We ran r2SCAN+U on Cs8Mn3F16 (P4/mmm) (remark: the magnetic order is undecided) and found that its net magnetization is 0.48 μB/atom.

When Mg2Cu3Si-type Co3Mn2Ge is calculated with PBE, the magnetic anisotropy field μ₀H_K calculated with PBE is 0.6 T, the PBE magnetic hardness parameter is 0.40, the PBE-calculated bound on the magnetic energy product BH is 526 kJ/m³ and the net magnetisation μ0M calculated with the PBE functional is 1.75 T.

We ran r2SCAN on PbCdLi2 (R3m) and found that its net magnetization is 0.00 μB/atom.

When AsTeCl (P3m1) is calculated with r2SCAN+D4, the net magnetization is 0.00 μB/atom.

When Rb2CrO4 (C2/m) is calculated with r2SCAN (remark: the crystal is unstable), the decomposition energy per O2 released is 5.15 eV per molecule.

When TaBaCN (P4/nmm) is calculated with HSE06, the enthalpy of formation is -0.77 eV per atom.

When SmVO4 (I41/amd) is calculated with PBE, the enthalpy of formation is -3.02 eV per atom.

When NiCo3Mn2Ge2 (Pn-3m) (double counting: fixed, kelvin: 600) is calculated with PBEsol+DMFT at 600 K with a fixed double counting, the percentage of magnetic-ion-derived states at the poorer edge of the DMFT gap Eg, reported as 0 if Eg is zero or set by a wide band is 0.0 %.

We ran PBEsol+DMFT at 600 K, paramagnetic on RuCa2O3Cl (Pmc21) (double counting: following, kelvin: 600) and found that its paramagnetic DFT+DMFT gap is 0.3 eV, its maximum persistent local moment μ_loc (one Cartesian component, paramagnetic DMFT) is 0.9 μ_B and its maximum root-mean-square z component of the instantaneous local moment in DMFT is 1.40 μ_B.

We ran r2SCAN+rVV10 on EuBi3O4Cl4 (Pmm2) and found that its density is 7.43 g/cm3, its energy above the lowest-energy combination of other phases is -8 meV atom⁻¹ and its atomisation energy per atom is 4.11 eV per atom.

When NbPtSe2 (P63/mmc) is calculated with r2SCAN, the atomic volume is 19.9 Å³ per atom.

When Fe2CaSe4 (P4/nbm) is calculated with r2SCAN, the calculated Eg (direct) is 1.36 eV.

We ran r2SCAN on Sc5Cl8 (C2/m) and found that its density is 2.64 g/cm3, its atomisation energy per atom is 4.41 eV per atom and its density of states at the Fermi level is 0.23 per eV per atom.

When Li4CaS3 (P-43m) is calculated with r2SCAN+rVV10, the enthalpy of formation is -1.30 eV per atom.

We ran r2SCAN+U on LiMnC2O6 (P2/c) and found that its density is 3.25 g/cm3 and its energy above the lowest-energy combination of other phases is 7 meV atom⁻¹.

When BaLi2F4 (Ama2) is calculated with r2SCAN, the net magnetization is 0.00 μB/atom.

When Fe2SbO6 (P42/mnm) is calculated with r2SCAN+U, the net magnetization is 0.00 μB/atom.

When NbIrSn (F-43m) is calculated with PBE, the net magnetization is 0.00 μB/atom.

When FeCuLiF6 (C2) is calculated with r2SCAN+U, the enthalpy of formation is -2.48 eV per atom.

When cubic perovskite PdEuH3 is calculated with r2SCAN, the density is 7.98 g/cm3, the atomisation energy per atom is 3.25 eV per atom and the density of states at the Fermi level is 0.26 per eV per atom.

When HgIn2S4 (Fd-3m) is calculated with r2SCAN, the bulk elastic modulus is 72 GPa.

We ran r2SCAN on Tl3Y (P63/mmc) and found that its atomic volume is 26.7 Å³ per atom. In the lab, Tl3Y (Pm-3m) shows a volume of 25.63 Å³/atom (diffraction).

When CrN2H4 (C2/c) is calculated with r2SCAN+rVV10, the enthalpy of formation is -0.36 eV per atom.

We ran PBE on C15 Mn2Zr and found that its net magnetization is 0.50 μB/atom.